r²SCAN0 run on brownmillerite-type dicalcium aluminate, Ge(Al) (4-fold site), on 1 of 8 sublattice sites (remark: doubtful) finished: computed largest energy gap near the Fermi level = 2.936 eV
r²SCAN+rVV10 run on BZO (space group R-3c), Ta(Zr), on 1 of 6 sublattice sites finished: computed largest energy gap near the Fermi level = 3.545 eV, computed occupied-unoccupied gap = 0.000 eV [experiment: undoped BaZrO3 (perovskite, Pm-3m): band gap 5.0 eV (powder, optical spectroscopy)]
r2SCAN meta-GGA run on kotoite-type Co3B2O6, In(Co) (site 2 of 2), on 1 of 12 sublattice sites (remark: not the ground state) finished: computed largest energy gap near the Fermi level = 0.837 eV, computed occupied-unoccupied gap = 0.032 eV
HSE06 hybrid DFT run on Si2 Te1, neutral V(Si) (next to 4 Si) in a sheet, 24-atom supercell finished: computed largest energy gap near the Fermi level = 0.519 eV, computed occupied-unoccupied gap = 0.000 eV
HISS run on HfGeN2O (space group Cm) finished: computed largest energy gap near the Fermi level = 4.403 eV, computed occupied-unoccupied gap = 4.403 eV
HSE06 hybrid DFT run on palmierite-type Ba3Nb2O8, S(O) (5-fold site), 3.12% S-doped finished: computed largest energy gap near the Fermi level = 5.320 eV, computed occupied-unoccupied gap = 5.320 eV
DD-PBE0 run on As5 B1 Ga2 In2 (space group Cm) finished: computed largest energy gap near the Fermi level = 0.514 eV, computed occupied-unoccupied gap = 0.514 eV
HSE06 hybrid DFT run on wurtzite zinc(II) selenide, Mo(Zn), on 1 of 18 sublattice sites (remark: doubtful: a missing or small moment may come from starting with too little spin, or none) finished: computed largest energy gap near the Fermi level = 1.433 eV, computed occupied-unoccupied gap = 0.990 eV, M_tot per cell = 0.000 μB, highest spin magnetic moment among all atomic sites = 0.001 μB [experiment: undoped ZnSe (wurtzite, P63mc): band gap 2.8 eV (300 K, direct)]
rev-vdW-DF2 run on Pb2Cd5Te7 (space group P1), neutral Cd vacancy (site 1 of 5), 28-atom cell finished: computed largest energy gap near the Fermi level = 0.507 eV, computed occupied-unoccupied gap = 0.100 eV
GW (G0W0 from r²SCAN) run on As1 Nb1 O4 (space group P21), neutral V(O) (site 2 of 4), 24-atom supercell finished: computed largest energy gap near the Fermi level = 3.054 eV, computed occupied-unoccupied gap = 3.054 eV
rMS-RPBEl run on As1 H1 Sr1 (space group R3m), neutral H(i), 36-atom supercell finished: computed largest energy gap near the Fermi level = 0.605 eV, computed occupied-unoccupied gap = 0.000 eV
DFT (PBEsol) run on beryllium hydride (space group I-42d), neutral O(i), 48-atom supercell finished: computed largest energy gap near the Fermi level = 3.978 eV, computed occupied-unoccupied gap = 3.978 eV
DD-r²SCANH run on orthorhombic cadmium orthostannate finished: computed largest energy gap near the Fermi level = 2.805 eV, computed occupied-unoccupied gap = 2.805 eV
r²SCANh run on geikielite (magnesium metatitanate) (space group R-3), As(O), on 1 of 24 sublattice sites finished: computed largest energy gap near the Fermi level = 1.896 eV, computed occupied-unoccupied gap = 1.896 eV, M_tot per cell = 1 μB, highest spin magnetic moment among all atomic sites = 0.413 μB [experiment: undoped MgTiO3 (geikielite, R-3): band gap 3.7 eV]
HISS run on BaAl2O4 (space group P6322) finished: computed largest energy gap near the Fermi level = 6.482 eV, computed occupied-unoccupied gap = 6.482 eV [experiment: BaAl2O4 (P63): band gap 5.8 eV (approximate)]
HSE06 hybrid DFT run on Cs3 F7 Ge1 (space group P4/mbm), K(Cs) (10-fold site), 16.7% K-doped finished: computed largest energy gap near the Fermi level = 6.803 eV, computed occupied-unoccupied gap = 6.803 eV
DFT-LDA run on Al2 N7 Sc4 Y1 (space group C2/m), neutral Y(Sc) (site 1 of 2), 42-atom supercell finished: computed largest energy gap near the Fermi level = 0.325 eV, computed occupied-unoccupied gap = 0.325 eV
CAM-B3LYP run on Sr3SiO5 (space group I4/mcm), Pb substituting for Sr (10-fold site), 1 in 12 finished: computed largest energy gap near the Fermi level = 8.168 eV, computed occupied-unoccupied gap = 8.168 eV
r2SCAN meta-GGA run on N2 Si1 (space group Pa-3), Ru(Si), 12.5% Ru-doped finished: computed largest energy gap near the Fermi level = 3.007 eV, computed occupied-unoccupied gap = 0.000 eV
B1WC run on Br6 In2 Pb1 (space group R3), neutral Cu(i), 36-atom supercell finished: computed largest energy gap near the Fermi level = 1.282 eV, computed occupied-unoccupied gap = 1.010 eV, M_tot per cell = 1 μB, highest spin magnetic moment among all atomic sites = 0.356 μB
HSE06 hybrid DFT run on tin sesquisulfide, Sb(S) (2-fold site) in a sheet, on 1 of 18 sublattice sites finished: computed largest energy gap near the Fermi level = 0.578 eV, computed occupied-unoccupied gap = 0.000 eV
r²SCAN+D3(BJ) run on Hf2Sn2S5Se3 (space group P3m1) finished: computed largest energy gap near the Fermi level = 0.870 eV, computed occupied-unoccupied gap = 0.870 eV
B3LYP run on Ca4Al6O13 (space group I-43m) finished: computed largest energy gap near the Fermi level = 5.842 eV, computed occupied-unoccupied gap = 5.842 eV
HSE06 hybrid DFT run on Ge3Si5 (space group I-42m) finished: computed largest energy gap near the Fermi level = 1.107 eV, computed occupied-unoccupied gap = 1.107 eV
HSE06 hybrid DFT run on CrSbS3 (space group Pnma), P substituting for S (next to 2 Cr and 1 Sb), 1 in 24 (remark: doubtful: the moment doesn't fit the electron count, so bands are partly filled on this k-mesh) finished: computed largest energy gap near the Fermi level = 1.391 eV, computed occupied-unoccupied gap = 0.000 eV, M_tot per cell = 24 μB, highest spin magnetic moment among all atomic sites = 3.076 μB [experiment: undoped CrSbS3 (Pnma): band gap 0.9 eV (resistivity against temperature)]
HSE06 hybrid DFT run on CuAu-ordered copper indium sulfide (space group P-4m2), Mo(In), on 1 of 8 sublattice sites finished: computed largest energy gap near the Fermi level = 0.807 eV, computed occupied-unoccupied gap = 0.807 eV, M_tot per cell = 1 μB, highest spin magnetic moment among all atomic sites = 0.712 μB [experiment: undoped CuInS2 (phase not stated): band gap 1.55 eV (77 K)]
HSE06 hybrid DFT run on As1 Ga1 S1 Zn1 (space group R3m) finished: computed largest energy gap near the Fermi level = 1.924 eV, computed occupied-unoccupied gap = 1.924 eV
HSE06 hybrid DFT run on Ba2 Bi1 Nb1 O6 (space group C2/c), Ge(Bi), on 1 of 4 sublattice sites finished: computed largest energy gap near the Fermi level = 2.356 eV, computed occupied-unoccupied gap = 1.029 eV, M_tot per cell = 1 μB, highest spin magnetic moment among all atomic sites = 0.158 μB [experiment: Ba2 Bi1 Nb1 O6 (double perovskite, R-3): band gap 2.8 eV (film, 300 K, UV-vis-NIR absorption)]
evGW0@r²SCAN run on ordered CdS0.5Se0.5 (space group Pmm2) finished: computed largest energy gap near the Fermi level = 1.463 eV, computed occupied-unoccupied gap = 1.463 eV
DD-r²SCANH run on thortveitite (scandium disilicate), Rh(Sc), on 1 of 8 sublattice sites finished: computed largest energy gap near the Fermi level = 5.974 eV, computed occupied-unoccupied gap = 5.974 eV
HSE06 hybrid DFT run on H1 Mg1 Na3 O8 P2 (space group P-1) finished: computed largest energy gap near the Fermi level = 6.935 eV, computed occupied-unoccupied gap = 6.935 eV
r²SCAN+rVV10 run on β-mercury tetraborate finished: computed largest energy gap near the Fermi level = 4.389 eV, computed occupied-unoccupied gap = 2.370 eV